Benchmark for β-Fe2PO5 (I41/amd)

### Lattice constant c
| source | value | notes |
|---|---|---|
| measured | 12.457 Å | β |
| measured | 12.485 Å | 17 K, diffraction |
| DFT (PBEsol) | 12.44 Å | calculated |
| r2SCAN meta-GGA | 12.49 Å | calculated |

### Lattice constant a
| source | value | notes |
|---|---|---|
| measured | 5.342 Å | 17 K, diffraction |
| measured | 5.336 Å | 293 K, diffraction |
| DFT (PBEsol) | 5.335 Å | calculated |
| r2SCAN meta-GGA | 5.34 Å | calculated |

### Volume
| source | value | notes |
|---|---|---|
| measured | 11.08 Å³/atom | 293 K, diffraction |
| measured | 11.13 Å³/atom | 17 K, diffraction |
| HSE06 hybrid DFT | 11.19 Å³/atom | calculated |
| r2SCAN+U | 11.26 Å³/atom | calculated |
| PET-OMat-S (machine-learned potential) | 11.48 Å³/atom | calculated |
| CHGNet 0.3.0 (machine-learned potential) | 11.7 Å³/atom | calculated |
| DFT (PBEsol) | 11.07 Å³/atom | calculated |
| DFT (PBE) | 11.47 Å³/atom | calculated |
| r2SCAN meta-GGA | 11.13 Å³/atom | calculated |
| r2SCAN+rVV10 | 11.08 Å³/atom | calculated |
| MACE-MPA-0 (machine-learned potential) | 11.66 Å³/atom | calculated |
| SevenNet-l3i5 (machine-learned potential) | 11.61 Å³/atom | calculated |
| r2SCANh | 11.11 Å³/atom | calculated |